DFT-PBEsol predicts that Al2Ga3TlP6 (space group No. 156) has a formation energy of -0.33 eV/atom.
rev-vdW-DF2 predicts that NiYB2 (space group No. 38) (at 6 GPa) has a density of states within about 0.2 eV of the Fermi level of 0.672 states/eV per atom and a mean Fermi velocity of 2.616 10⁵ m/s.
DFT-HSE06 gives Ga2PdF6 (space group No. 225) a calculated smallest direct gap of 2.475 eV.
DFT-PBEsol predicts that Na2Rb4AsP (space group No. 187) has a formation energy of -0.28 eV/atom.
DFT-r2SCAN predicts that RuO2 (space group P42/mnm) (+1% uniaxial strain along [100]) has a resistivity at 300 K of 32.4 μΩ cm. As measured, unstrained RuO2 (rutile, P42/mnm) has a resistivity of 35 μΩ cm (single crystal, 295 K).
DFT-HSE06 predicts that RhMn2B2 (space group No. 65) has a calculated band gap of 0.00 eV.
DFT-HSE06 gives ZrAuZn4 (space group P6/mmm) (-0.8% biaxial strain in the (11-20) plane) a volume of 16.1 Å³/atom.
DFT-HSE06 predicts that SnBi2PbO6 (space group No. 146) has a lowest optical phonon at the zone centre (negative if imaginary) of 66.76 cm⁻¹.
DFT-PBEsol gives GaSr2PO6 (space group No. 225) (remark: without LO-TO splitting) a highest zone-center phonon of 809 cm-1.
DFT-HSE06 predicts that In2ZnSiN4 (space group No. 121) has a calculated band gap of 2.15 eV.
DFT-PBEsol gives zinc monoselenide (+3.38% shear strain between [110] and [001]) (remark: without LO-TO splitting) a highest zone-center phonon of 212 cm-1. In the lab, unstrained ZnSe (zinc blende, F-43m) shows a highest zone-centre phonon of 205 cm⁻¹ (powder, 300 K, Raman scattering).
MACE-MPA-0 (machine-learned potential) predicts that TlV2 (space group No. 139) has a volume of 16.3 Å³/atom.
MACE-MPA-0 (machine-learned potential) gives CuLu3O6 (space group No. 2) (+2% uniaxial strain along [100]) a volume of 12.4 Å³/atom.
DFT-PBEsol gives NbNi2Si2 (space group P4/mbm) a volume of 12.2 Å³/atom.
PBEsol+DMFT predicts that CaF2-type nickel disilicide (+6.75% shear strain between [110] and [001]) has a largest lasting moment of a d shell in the paramagnet of 0.023 μB, a largest instantaneous moment of a d shell of 0.976 μB and a mass enhancement of the quasiparticles of 1.062.
LC-ωPBE gives zinc blende ZnS a calculated band gap of 8.24 eV. Experimentally, it has a band gap of 3.66 eV (zincblende, 300 K).
DFT-HSE06 gives PbMg2GeP2As2 (space group No. 5) a calculated band gap of 1.29 eV.
BEEF-vdW predicts that ScInSb2S6 (space group R3m) has a volume of 25.1 Å³/atom.
DFT-r2SCAN gives Ag2BaGeSSe3 (space group No. 1) a volume of 26.3 Å³/atom.
DFT-HSE06 gives PtCoCa2N (space group No. 123) a volume of 17.4 Å³/atom.
LAK gives Y3InS (space group Pm-3m) a density of states within about 0.2 eV of the Fermi level of 0.508 states/eV per atom.
DFT-r2SCAN gives AlSr3O (space group No. 221) (remark: without LO-TO splitting) a highest zone-center phonon of 237 cm-1.
vdW-DF2 predicts that GaTlSSe (space group No. 160) has a volume of 30.5 Å³/atom.
DFT (LDA) predicts that lead monoselenide (space group No. 139) has a formation energy of -0.53 eV/atom. Experimentally, PbSe (Fm-3m) has a formation enthalpy of -99.5 kJ/mol (298.15 K, recalculated from 473-573 K data, electrochemical cell).
revM11 predicts that c-boron nitride (+3% shear strain between [110] and [001]) has a calculated smallest direct gap of 15.48 eV. Measurements on BN (hexagonal (layered), P63/mmc) find a smallest direct gap of 6.42 eV (film, 300 K, photocurrent excitation spectroscopy).
PET-OMat-S (machine-learned potential) predicts that Pd5PtGe3 (space group Amm2) has a bulk modulus of 151 GPa.
DFT-r2SCAN predicts that ZnCd2PbSe4 (space group No. 6) (+2.4% biaxial strain in the (001) plane, other dimensions held) has an energy relative to the unstrained cell of 7.883 meV/atom and a mean in-plane stress, positive in tension of 1.772 GPa.
vdW-DF3-opt2 gives Bi2Mg2Ca (space group No. 164) (+0.75% biaxial strain in the (0001) plane) an energy relative to the unstrained cell of 0.853 meV/atom and a mean in-plane stress, positive in tension of 0.618 GPa.
DFT-r2SCAN predicts that GaBa5 (space group No. 123) has a formation energy of -0.12 eV/atom.
rev-vdW-DF2 predicts that ZrHfS2Se2 (space group No. 12) (remark: doubtful: it includes the strain energy of another functional's geometry) has a formation energy of -1.53 eV/atom.
DFT (LDA) predicts that ordered Mg0.5Cd0.5Se (space group No. 8) has a volume of 26.1 Å³/atom.
GAM gives Ca2ZnO2ClBr (space group I4mm) (remark: without LO-TO splitting) a highest zone-center phonon of 583 cm-1.